Formula  Space group  Case  Method  Remark  Average volume per atom [Å3/atom]  measured
ordered Hf0.75Ti0.25N  Pm-3m, no. 221  uniaxial [111] strain of +1.5%  SevenNet-l3i5 (machine-learned potential)  -  11.3  -
SnCoAg2  Fm-3m, no. 225  -  LDA  -  15.7  -
tin antimonide  P6/mmm, no. 191  at a pressure of 1.5 GPa  PET-OMat-S (machine-learned potential)  -  28.2  SnSb (Fm-3m) at ambient pressure: volume = 28.79 Å³/atom (diffraction)
Sc4Te2Se  R-3m, no. 166  biaxial ε∥ = -2%, (0001) plane  PET-OMAD-S (machine-learned potential)  -  22.9  -
titanium nitride  -  uniaxial [110] strain of -0.75%  PBEsol  -  9.3  unstrained TiN (Fm-3m): volume = 9.51 Å³/atom (diffraction)
SnSiO4  Cmmm  -0.5% biaxial strain in the (001) plane  PET-MAD-S 1.6 (machine-learned potential)  -  9.8  -
FeB-type titanium monoboride  -  -  PW91  -  10.7  volume = 10.67 Å³/atom (diffraction)
ordered Ge0.75Si0.25O2  P2/m, no. 10  -  rigid-ion Morse (force field)  -  9.1  -
PbSb2P2I2  R3m, no. 160  -  PBE  -  29.2  -
rubidium germanium iodide  Pm-3m, no. 221  -  RPBE  -  46.3  volume = 43.07 Å³/atom (diffraction)
wurtzite gallium arsenide  -  biaxial ε∥ = -3%, (0001) plane  PBE  -  22.6  unstrained GaAs (F-43m): volume = 22.59 Å³/atom (diffraction)
Bi2Cr2BaO  P4/mmm, no. 123  -  PBE  -  23.9  -
Ta2Al3C4  P63/mmc  +1% uniaxial strain along [1-100]  PBEsol  -  11.1  -
ordered Sn0.5Ge0.25Si0.25  P-4m2, no. 115  at a pressure of 6 GPa  PBE+D3  -  26.2  -
B4N3P  Pmm2  -  PBE+D3(BJ)  -  10.5  -
Ni3Pt2Fe3  P4mm, no. 99  uniaxial [110] strain of -3%  EAM (force field)  -  11.6  -
PdAgCo2  P2/m, no. 10  spins antiparallel between neighbouring (001) planes  PBEsol  -  13.2  -
NdCuO2  I4_1/amd, no. 141  -  MACE-MPA-0 (machine-learned potential)  -  15.4  NdCuO2 (R-3m): volume = 16.99 Å³/atom (diffraction)
TaSnPtS6  P3m1  -1% uniaxial strain along [1-100]  rev-vdW-DF2  -  20.3  -
CdZnTe2  P3m1  -  Stillinger-Weber (force field)  -  31.0  -
Ba2OBr2  Cmmm, no. 65  -  RPBE  -  33.0  -
wurtzite ZnSe  P63mc  -  LDA  -  22.3  volume = 22.39 Å³/atom (diffraction)
Nb3Hf5N8  P2/m, no. 10  uniaxial [100] strain of -1%  PBE  -  11.3  -
Cd6S3Se2Te  Cm, no. 8  uniaxial [010] strain of -0.8%  PET-MAD-S 1.6+D3(BJ) (machine-learned potential)  -  27.4  -
Sn2GeGa5  P3m1, no. 156  -  PBEsol  doubtful: two programs disagree under PBEsol  23.7  -
zinc-blende hafnium carbide  -  -  PET-OMat-S (machine-learned potential)  -  16.0  -
AlAuOSe  P4/nmm, no. 129  -  MACE-MPA-0 (machine-learned potential)  -  16.9  -
Sn7Si5  P3m1  -  GFN1-xTB (tight binding)  -  28.2  -
ZnMn2O4  I41/amd  -  MACE-MPA-0 (machine-learned potential)  -  11.5  volume = 10.80 Å³/atom (diffraction)
ordered PbS0.5Se0.5  R-3m, no. 166  at a pressure of 2 GPa  PBE+SOC  -  27.2  -
ZnSnO2  P3m1, no. 156  -  MACE-MPA-0+D3(BJ) (machine-learned potential)  -  14.9  -
nickel  -  -  SevenNet-0 (machine-learned potential)  -  10.8  volume = 10.94 Å³/atom (293 K, diffraction)